defect chalcopyrite CdGa2Se4 (space group I-4) | GGA-PBE | electron effective mass: 0.14 m_0 [experimental value: electron mass = 0.14 m_e (single crystal, 13 K, analysis of measured exciton spectra)]
rock-salt KBr (space group Fm-3m, No. 225), at 3 GPa | DFT-LDA | electron effective mass: 0.33 m_0 [experimental value: KBr (Fm-3m) at ambient pressure: electron mass = 0.7 m_e (polaron mass, low temperature, cyclotron resonance)]